[PBEsol] monoclinic TaNb₃As₄Se₄ [No. 5], external pressure of 2.5 GPa: cell volume per atom = 18 Å^3/atom
[r2SCAN] tetragonal Ba₂TiSnS₆ [No. 99]: cell volume per atom = 26 Å^3/atom
[PET-MAD-S 1.6 (machine-learned potential)] K4Na2AsBi [P-6m2]: cell volume per atom = 36 Å^3/atom
[GFN1-xTB (tight binding)] NbTiSe4 [Cmmm]: cell volume per atom = 21 Å^3/atom
[PET-OMat-S (machine-learned potential)] Au8Ag3 [C2/m]: cell volume per atom = 18 Å^3/atom
[PBEsol] orthorhombic EuAu [No. 63], -0.8% (001) biaxial strain: cell volume per atom = 25 Å^3/atom
[vdW-DF3-opt1] orthorhombic AuCuZn₂ [No. 59]: cell volume per atom = 14 Å^3/atom; vs observed: AuCuZn2 (Fm-3m): volume = 14.38 Å³/atom (diffraction)
[PET-MAD-S 1.6 (machine-learned potential)] monoclinic HfZn₃AlGa₂ [No. 15]: cell volume per atom = 18 Å^3/atom
[OFR2] hexagonal W₃GaC₂ [No. 194], external pressure of 8 GPa: cell volume per atom = 12 Å^3/atom
[LDA] SrSiS3 [Pm-3m]: cell volume per atom = 19 Å^3/atom
[LAK] TiRh2Al [Fm-3m]: cell volume per atom = 15 Å^3/atom
[HSE06] B6NP4As [P3m1], at 5 GPa: cell volume per atom = 11 Å^3/atom